Computed values

PET-MAD-S 1.6 (machine-learned potential) gives a neutral indium monovacancy (V_In) in Ag1 In1 Se1 Te1 [I2_12_12_1, #24] (supercell size: 32 atoms, reference: pure elements) a formation energy of 3.06 eV.
Experiment gives the (110) surface of Nb (Im-3m) a work function of 4.63 eV ((110) face). PBE gives the (110) surface of Nb [Im-3m] (9.4 Å film) a work function of 4.51 eV.